DFT results

We ran DFT (PBEsol) on Pt3PdFe3 (R3, no. 146) and found that its density is 14.90 g/cm³, its mean distance to the nearest neighbour is 2.628 Å, its lattice constant a is 7.076 Å, its lattice constant c is 6.623 Å and its mean distance from the Pt site to its 12 nearest neighbours is 2.692 Å.
When TiMo3N4 (P-3m1, no. 164) (biaxially strained by -1% in the (0001) plane) is calculated with DFT (LDA), the density of states within about 0.2 eV of the Fermi level is 0.390 states/eV per atom, the energy relative to the unstrained cell is 4.863 meV/atom and the mean in-plane stress, positive in tension is -7.834 GPa.
When O3-NaCoO2 (R-3m, no. 166) is calculated with PBE+U, the volume is 9.7 Å³/atom.
When CaCoNiAs2 (I-4m2) (+2% biaxial strain in the (110) plane) is calculated with LAK, the density of states within about 0.2 eV of the Fermi level is 0.356 states/eV per atom, the spin polarisation near the Fermi level is -4.67 % and the largest spin moment on one atom is 1.484 μB.
When a freestanding sheet of HfVS4 (isotropic in-plane strain of +2%) is calculated with SevenNet-0 (machine-learned potential), the energy relative to the unstrained cell is 5.025 meV/atom and the mean in-plane stress, positive in tension is 1.121 N/m.
When Sn2PbSi5 (Cmm2, no. 35) (biaxially strained by -2% in the (001) plane) is calculated with DFT (r2SCAN), the longest distance from Pb to its first shell of neighbours is 2.758 Å and the strain normal to the (001) plane is 1.619 %.
We ran DFT (PBEsol) on Pb2LaTaO6 (Pmm2) (remark: doubtful: it includes the strain energy of another functional's geometry) and found that its energy of formation is -2.34 eV/atom.
Experimentally, YTaO4 (C2/c) has an optical gap of 5.0 eV (single crystal, absorption edge from Tauc plots of polarized transmittance). We ran DFT (PBE) on YTaO4 (P-4m2, no. 115) and found that its calculated smallest direct gap is 2.856 eV.
We ran GW (G₀W₀@PBE) on cubic perovskite CsPbBr3 and found that its calculated smallest direct gap is 2.489 eV.
When LiFeRhO4 (Imma, no. 74) is calculated with PBE+U, the energy of formation is -1.65 eV/atom.
When InGaSnO5 (P2/m, no. 10) (biaxially strained by -3% in the (001) plane) is calculated with DFT (PBE), the lattice constant a is 10.73 Å, the lattice constant b is 3.161 Å, the lattice constant c is 12.35 Å, the density is 6.133 g/cm³, the mean distance to the nearest neighbour is 1.957 Å and the shortest distance from Sn to its first shell of neighbours is 1.999 Å.
We ran DFT (LDA) on Cu3Al (Pmmn) (-3% biaxial strain in the (001) plane, other dimensions held) and found that its density of states within about 0.2 eV of the Fermi level is 0.289 states/eV per atom.
When In3AuSn (Cm, no. 8) is calculated with PET-MAD-S 1.6 (machine-learned potential), the volume is 24.6 Å³/atom.
Experimentally, TaS2 (hexagonal) has a formation enthalpy of -354 kJ/mol, or -1.223 eV/atom (298 K). When 3R-TaS2 (R3m) is calculated with PBE+D3(BJ), the energy of formation is -1.17 eV/atom.
In the lab, SiO2 (P3221) shows a volume of 12.55 Å³/atom (diffraction). When SiO2 (I4/mmm, no. 139) is calculated with rigid-ion Morse (force field), the volume is 17.7 Å³/atom.
We ran DFT (r2SCAN) on monoclinic NiWO4 (+1% axial strain in the [100] direction) (remark: not the ground state) and found that its longest distance from O to its first shell of neighbours is 2.120 Å and its mean transverse strain is -0.294 %.
In experiments on AlTaO4 (alumotantite, Pbcn), the density is 7.47 g/cm³. When AlTaO4 (Cmmm) is calculated with DFT (PBE), the lattice constant a is 6.440 Å, the lattice constant b is 6.589 Å, the lattice constant c is 3.004 Å, the density is 7.084 g/cm³, the mean distance to the nearest neighbour is 1.961 Å and the shortest distance from Al to its first shell of neighbours is 1.943 Å.
When KI3 (I4/mmm, no. 139) is calculated with PBE+D3(BJ), the calculated band gap is 0.00 eV.
We ran DFT (r2SCAN) on a freestanding sheet of GeSSe (remark: doubtful) and found that its electron affinity is 5.84 eV.
When TiRuTe (F-43m, no. 216) (biaxially strained by +4.5% in the (111) plane, cell otherwise fixed) is calculated with DFT (PBE), the mean electron mass is 0.32 m_e.
We ran DFT (PBEsol) on Hf2ZrC3 (P21/m, no. 11) and found that its energy of formation is -1.00 eV/atom.
We ran optB88-vdW on Re2Mo2SeTe7 (Pm) (remark: doubtful: it includes the strain energy of another functional's geometry) and found that its energy of formation is -0.02 eV/atom.
When Ca2H3PO6 (P-62m, no. 189) (+2.4% axial strain in the [0001] direction) is calculated with PBE0@PBE, the calculated smallest direct gap is 4.238 eV.
We ran RPBE on TiTaW2N4 (P3m1, no. 156) (pressure: 6 GPa) and found that its density of states within about 0.2 eV of the Fermi level is 0.501 states/eV per atom.